Simulation summary

Q: What does TPSS give for In<sub>3</sub>GaP<sub>4</sub> [R-3m] (under an applied pressure of 6 GPa)?
A: The theoretical band gap is 0.0 eV.
Experimentally, In0.75Ga0.25P (P63mc) has a band gap of 1.6 eV (nanostructure, 10 K, photoluminescence assigned to band-to-band emission).

Task: estimate the DFT-HSE06 result for Au<sub>4</sub>AgGa [Cmmm].
Answer: density of states within about 0.2 eV of the Fermi level 0.248 states/eV per atom

Task: estimate the BLYP result for TaNiPt [C2/m] (under an applied pressure of 4.5 GPa) (remark: doubtful: the average over energy may be far from the value at the Fermi level itself, and can even change the other way).
Answer: density of states within about 0.4 eV of the Fermi level 0.497 states/eV per atom

Task: estimate the MN12-SX result for WO3 [Pm-3m] (at 20 GPa).
Answer: theoretical smallest direct gap 3.342 eV
In experiments on WO3 (P21/c) at ambient pressure, the smallest direct gap is 3.5 eV (direct optical gap, photoelectrochemical).

Task: estimate the DFT-PBEsol result for ZrTa<sub>3</sub>C<sub>4</sub> [C2/m] (ε_[100] = -0.8%, uniaxial).
Answer: volume 11 Å³/atom

Task: estimate the DFT (LDA) result for C<sub>6</sub>H<sub>6</sub>INO [P2<sub>1</sub>].
Answer: theoretical smallest direct gap 3.469 eV

Q: What does DFT-PBEsol give for Cd<sub>3</sub>Zn<sub>2</sub>S<sub>3</sub>Te<sub>2</sub> [I-4m2]?
A: The bulk modulus is 57 GPa.

Task: estimate the DFT-r2SCAN result for alpha-WB [I4<sub>1</sub>/amd].
Answer: density of states within about 0.2 eV of the Fermi level 0.279 states/eV per atom, shear modulus (Hill average) 221.7 GPa, Young's modulus (Hill average) 552.1 GPa, elastic constant C11 599.5 GPa, elastic constant C12 236.9 GPa and elastic constant C13 240.3 GPa
Measurements on WB (β, orthorhombic Bf CrB-type, Cmcm) find a Young's modulus of 608 GPa.

Task: estimate the HSE03 result for LiCoSe2 [R-3m].
Answer: theoretical smallest direct gap 2.031 eV

Q: What does WC give for NbP<sub>2</sub> [C2/m] (+3% (001) biaxial strain, out-of-plane dimension fixed)?
A: The energy relative to the unstrained cell is 32.51 meV/atom and the mean in-plane stress, positive in tension is 10.15 GPa.

Q: What does DFT-PBEsol give for RhPtNiGa [F-43m] (+2.25% (110) biaxial strain, out-of-plane dimension fixed)?
A: The magnetic moment is 0.2 μB/atom.

Task: estimate the r2SCAN+D3(BJ) result for CTe<sub>2</sub> [Pbcn] (remark: doubtful).
Answer: electron effective mass 0.69 m_e